DFT results

[r²SCAN] RbLiSnBrCl5 [P1] (remark: doubtful): hole mass (harmonic mean over directions) = 3.754 m_e
[r²SCAN] Fe-Pt-Ag compound Fe₂Pt₉Ag [P4/mmm], neutral Ag vacancy (VAg), pure-element reservoirs, 48-atom supercell: formation energy = 0.86 eV
[GW (G0W0 from r²SCAN)] lithium oxide Li₂O [P4₂/mnm]: calculated band gap = 5.73 eV; vs experiment: Li2O (Fm-3m): optical gap 6.6 eV (optical absorption)
[HSE06+D3(BJ)] ordered Si₀.₅Ge₀.₅S₂ [P2₁]: hole mass (harmonic mean over directions) = 1.499 m_e
[PBEsol] YScVAsO₈ [I4̄m2]: mean electronic relative permittivity = 4.328, long-wavelength refractive index (mean over directions) = 2.080, birefringence (extraordinary less ordinary index) = 0.228
[LDA] strontium iron iridium silicide Sr₄Fe₃IrSi₄ [P4̄m2], neutral Fe vacancy (VFe) (site 3 of 3), pure-element reservoirs, 24-atom supercell (remark: doubtful: it includes the strain energy of another functional's geometry): formation energy = 1.33 eV
[HSE06] Mg-Hf-Ir compound MgHf₂Ir₃ [P4/mmm]: density of states within about 0.2 eV of the Fermi level = 0.287 states/eV per atom
[PBEsol] tungsten titanium molybdenum carbide WTi₃Mo₂C₆ [C2/m], (100) surface, 9.2 Å thin film: work function = 4.14 eV
[r²SCAN+D3(BJ)] Bi2Sb4S4Te5 [Cm], sheet, 2 layers: mean distance to the nearest neighbour = 2.825 Å, height between the outermost atoms = 17.41 Å, mean spacing of the layers = 10.06 Å
[r²SCAN+SOC] Y3AsTe2 [P-3m1], Sc substituting for Y (next to 3 As and 3 Te), 1 in 12: density of states within about 0.4 eV of the Fermi level = 0.491 states/eV per atom
[PBEsol] La₄Cu₄S₇O [R3m]: volume = 26.0 Å³ per atom
[PBEsol] Mo-Ni compound MoNi₇ [P6̄m2]: density of states within about 0.4 eV of the Fermi level = 1.441 states/eV per atom
[PBEsol] Hf2TiS5Se, Sb substituting for Hf (next to 6 S) in a sheet, 16.7% Sb (remark: doubtful): net spin moment of the cell = 0.479 μB, largest spin moment on one atom = 0.053 μB
[rVV10] molybdenum rhenium selenide MoReSe₄ [Pmmn], two-dimensional structure, 2-layer slab: cleavage energy = 0.50 J/m²
[r²SCAN] BaB₂VO₆ [R3̄], Hg on the B site (Hg(B)), substituted fraction x = 1/8: substitution energy = 7.34 eV
[LAK] Ca2PdPtO6 [P312]: formation energy = -1.77 eV per atom